Computed values

With SCAN, we obtain for ThCr2Si2-type ScCo₂Si₂ a density of states within about 0.4 eV of the Fermi level of 0.429 states/eV per atom.
Calculations on rhombohedral CdGeN₂ (R3m) with DFT (PBEsol) yield a formation energy of 0.21 eV per atom.
With LDA (VWN)+SOC, we obtain for face-centered cubic Re a density of states within about 0.2 eV of the Fermi level of 0.840 states/eV per atom and a mean Fermi velocity of 7.173 10⁵ m/s.
Experiment gives unstrained BaS (Fm-3m) a density of 4.25 g/cm³. With DFT (r2SCAN), we obtain for rock salt BaS (Fm3̄m) (-1% biaxial strain in the (001) plane) a density of 4.318 g/cm³, a mean distance to the nearest neighbour of 3.179 Å, a shortest distance from Ba to its first shell of neighbours of 3.179 Å, a longest distance from Ba to its first shell of neighbours of 3.222 Å and a strain normal to the (001) plane of 0.361 %.
Calculations on RuCoNiAl3 (P4mm) with PET-OMAD-S (machine-learned potential) (remark: without LO-TO splitting) yield a highest zone-center phonon frequency of 381 cm⁻¹.
In experiments on CdTe (F-43m), the volume is 34.01 Å³/atom (diffraction). Calculations on zinc blende CdTe (F4̄3m) with DFT (PBEsol) yield a volume of 34.2 Å³ per atom.
With DFT (LDA), we obtain for SrAlSiH (P3m1) a hole mass (harmonic mean over directions) of 0.420 m_e.
Calculations on cubic ScCu₂Ga (Fm3̄m) (on the lattice of ScNi2Ga) with SCAN yield a density of states within about 0.2 eV of the Fermi level of 0.298 states/eV per atom and a mean Fermi velocity of 6.517 10⁵ m/s.
Measurements on LiGa (Fd-3m) find a volume of 14.54 Å³/atom (diffraction). With DFT (PBEsol), we obtain for NaTl-type LiGa a volume of 14.5 Å³ per atom.
Calculations on ε-HfH2 (I4/mmm) with PET-OMAD-S (machine-learned potential) yield a shear modulus (Hill average) of 30.73 GPa, a Young's modulus (Hill average) of 86.47 GPa, an elastic constant C11 of 216.2 GPa, an elastic constant C12 of 135.6 GPa, an elastic constant C13 of 133.5 GPa and an elastic constant C33 of 169.9 GPa.
With DFT (PBE), we obtain for TlI (Fm-3m) a shear modulus (Hill average) of 5.95 GPa, a Young's modulus (Hill average) of 15.57 GPa, an elastic constant C11 of 32.16 GPa, an elastic constant C12 of 4.32 GPa and an elastic constant C44 of 3.08 GPa.
Calculations on trigonal ordered Sn₀.₂₅Si₀.₇₅ (P3m1) (-2.4% biaxial strain in the (0001) plane) with PET-OMat-S (machine-learned potential) yield a volume of 23.0 Å³ per atom.
With DFT (PBEsol), we obtain for wurtzite HgTe (P63mc) a lowest optical phonon at the zone centre (negative if imaginary) of 17.70 cm⁻¹.
With DFT (PBEsol), we obtain for rhombohedral RbO₃F (R3m) (remark: doubtful: the cell is unstable against strain in DFT) an elastic constant C11 of -111.9 GPa, an elastic constant C12 of 155.4 GPa, an elastic constant C13 of 4.10 GPa, an elastic constant C33 of 13.23 GPa and an elastic constant C44 of -11.20 GPa.
Calculations on trigonal Hf₂VN₃ (P3̄m1) with PET-OMAD-S (machine-learned potential) yield a lowest optical phonon at the zone centre (negative if imaginary) of 107.0 cm⁻¹.
In experiments on unstrained SiC (P63mc), the band gap is 3.33 eV (optical). Calculations on 2H-SiC (P6₃mc) (-2.4% uniaxial strain along [0001]) with GFN1-xTB (tight binding) yield a calculated band gap of 2.81 eV.